In3Al3PAs5 (space group P3m1), Ge substituting for Al (site 2 of 3), 1 in 9 by vdW-DF2 → theoretical gap between filled and empty levels 0.000 eV
ordered Si₀.₅Ge₀.₅O₂ (space group Cmmm), (100) surface, 9.2 Å thick film by PBE → ionization energy 7.79 eV
BiSb₃Te₆ (space group Pm) by PBE+D3(BJ) → volume 32.1 Å³/atom
VPt3Se8 (space group P-3m1), sheet, 1 layer by PBE+D3(BJ) → mean distance to the nearest neighbour 2.514 Å, height between the outermost atoms 2.818 Å, lattice constant a 7.267 Å
ordered Sn₀.₅Ge₀.₅O₂ (space group P2₁/c), (001) surface, 4.9 Å thick film by PBE+D3(BJ) → theoretical smallest direct gap 1.214 eV
ZnInAlO₄ (space group Imma) by PBE (remark: doubtful: it includes the strain energy of another functional's geometry) → energy of formation -1.96 eV/atom
TaWS₄ (space group P-6m2), I_S center (next to 3 Ta), on 1 of 16 sublattice sites by optB88-vdW → density of states within about 0.4 eV of the Fermi level 0.255 states/eV per atom
scheelite LuVO₄, Vac_V⁰ center, calculated in a cell of 24 atoms by PBE → mean outward shift of the defect site's first shell of neighbours 0.249 Å, largest shift of a host atom 0.285 Å
ordered GaP₀.₅As₀.₅ (space group C2/m) by HSE06@PBE → theoretical smallest direct gap 1.319 eV; vs experiment: GaP0.5As0.5 (alloy, F-43m): smallest direct gap = 2.04 eV (polycrystal, 1e+17 carriers per cm³, 300 K, electroreflectance)
AuCuSn₂ (space group P-3m1), (10-10) surface, 14.7 Å thick film by PET-OMAD-S (machine-learned potential) → surface energy 0.75 J/m2
Nb3CN2 (space group I4/mmm), Ta substituting for Nb (next to 1 C and 5 N), 16.7% Ta by LAK (remark: doubtful) → density of states within about 0.4 eV of the Fermi level 0.386 states/eV per atom
ordered W₀.₅Mo₀.₅SSe (space group Cm), sheet, 3 layers thick by HSE06@PBE → theoretical band gap 0.82 eV; vs experiment: W0.5Mo0.5SSe (alloy, P63/mmc): optical gap = 1.74 eV (nanostructure, UV-Vis absorbance)
2H-Si₀.₅Ge₀.₅, C_Ge center, on 1 of 24 sublattice sites by HSE06@PBE → theoretical widest gap near the Fermi level 0.970 eV, theoretical gap between filled and empty levels 0.970 eV; vs experiment: Si0.5Ge0.5 (alloy, amorphous): optical gap = 1.45 eV (film, hydrogenated a-Si,Ge:H, about 50 at.% Ge, glow discharge, Tauc plot)
Mg₃FCl₅ (space group P3m1), V_F⁰ center, 36 atoms per supercell, pure elements as reference by SevenNet-0+D3(BJ) (machine-learned potential) → defect formation energy 4.87 eV
alpha-BeCl₂ by r2SCAN+D3(BJ) → energy of formation -1.65 eV/atom; vs experiment: formation enthalpy = -494 kJ/mol (SiS2 type)
body-centered cubic Sr, (001) surface, 16.3 Å thick film by PBEsol → surface energy 0.40 J/m2
Si₂CGe (space group P3m1), (11-20) surface, 6.9 Å thick film by PBEsol → mean distance to the nearest neighbour 2.039 Å, distance between the film's outermost nuclei 6.843 Å, shortest distance between two atoms 1.770 Å
fluorite-type CoSi₂ (space group Fm-3m), (111) surface, 18.4 Å thick film by PBE (remark: doubtful: it includes the strain energy of another functional's geometry) → surface energy 1.49 J/m2
Ni₂CuSn (space group Ama2), (100) surface, 4.2 Å thick film by PBEsol → surface energy 1.37 J/m2
GeBi₂Te₄ (space group R3m) by rev-vdW-DF2 → hole mass (harmonic mean over directions) 0.315 m_e
TiCuAl₄ (space group Cmmm), Fe_Cu center, on 1 of 4 sublattice sites by PBEsol → density of states within about 0.4 eV of the Fermi level 0.502 states/eV per atom
zinc-blende InSb (space group F-43m), (110) surface, 11.7 Å film by PET-MAD-S 1.6 (machine-learned potential) → surface energy 0.47 J/m2
ordered Sn₀.₂₅Si₀.₇₅C (space group P-43m) by MACE-MPA-0 (machine-learned potential) → bulk modulus 176 GPa
ordered Zr₀.₂₅Ti₀.₇₅O₂ (space group C222), Ta_Ti center (site 1 of 2), on 1 of 9 sublattice sites by PBEsol (remark: doubtful) → net spin moment of the cell 0.333 μB, largest spin moment on one atom 0.049 μB